{"formula": "InAl2As3", "sg": "P3m1", "xc": "DFT (LDA)", "V/N [Å³/atom]": 23.9}
{"formula": "tetragonal perovskite barium plumbate", "case": "-1% equibiaxial strain in (100)", "xc": "MACE-MPA-0 (machine-learned potential)", "V/N [Å³/atom]": 16.2, "measured": "unstrained BaPbO3 (C2/m): volume = 15.47 Å³/atom (diffraction)"}
{"formula": "In3AlSb2Te6", "sg": "C2/m", "xc": "HSEsol", "V/N [Å³/atom]": 29.8}
{"formula": "ilmenite-type ZnSiO3", "sg": "R-3", "xc": "DFT (r2SCAN)", "V/N [Å³/atom]": 9.0, "measured": "ZnSiO3 (C2/c): volume = 11.05 Å³/atom (diffraction)"}